DFT results

GGA-PBEsol run on cubic Au3Ge (space group Fm-3m), at the lattice parameters of Au3Cd finished: density of states within about 0.2 eV of the Fermi energy = 0.191 states/eV per atom, Fermi velocity averaged over the Fermi surface = 11.51 10⁵ m/s
vdW-DF run on orthorhombic BaNiF4 (space group Cmc2_1), +0.75% uniaxial deformation along [100] finished: highest spin moment of any atom = 1.706 Bohr magnetons; vs observed: unstrained BaNiF4 (Cmc21): ordered moment 1.96 μB (for Ni, 4.2 K, powder neutron diffraction)